Compound; Space group; System; Theory; Result; measured
A15 Nb3Sn; Pm-3n; -; HSE; volume per atom 18.4 Å^3/atom; volume 18.33 Å³/atom (diffraction)
In₃Al₂Sb₂As₃; Imm2; biaxially strained by +1% in the (010) plane; N12; volume per atom 28.5 Å^3/atom; -
AgBiSiSe₄; I-4; -; GGA-PBEsol; volume per atom 26.4 Å^3/atom; -
MoP₂; Cmc2₁; under 12 GPa; BEEF-vdW; electronic density of states near the Fermi level (within about 0.2 eV) 0.162 states/eV per atom; -